- monoclinic NaLi2ErI6 (C2): r2SCAN+rVV10 (remark: without LO-TO splitting) highest optical phonon frequency at Γ 230 1/cm
- Hg2SnSiP4 (I-4): r2SCANh (remark: without LO-TO splitting) highest optical phonon frequency at Γ 460 1/cm
- monoclinic KGdCuO3 (C2/m): r2SCAN+U (remark: without LO-TO splitting) highest optical phonon frequency at Γ 611 1/cm
- monoclinic NbO(PO4) (Cc): r2SCAN (remark: without LO-TO splitting) highest optical phonon frequency at Γ 1157 1/cm
- trigonal Ba3ZnNb2O9 (P-3m1): r2SCANh (remark: without LO-TO splitting) highest optical phonon frequency at Γ 801 1/cm; vs lab value: highest zone-centre phonon = 783.7 cm⁻¹ (powder, 295 K, Raman)
- hexagonal In2BAs3O12 (P63/m): r2SCANh (remark: without LO-TO splitting) highest optical phonon frequency at Γ 1377 1/cm
- Er2Be2GeO7 (P-421m): r2SCANh (remark: without LO-TO splitting) highest optical phonon frequency at Γ 1004 1/cm
- triclinic Na3InO3 (P-1): r2SCAN (remark: without LO-TO splitting) highest optical phonon frequency at Γ 593 1/cm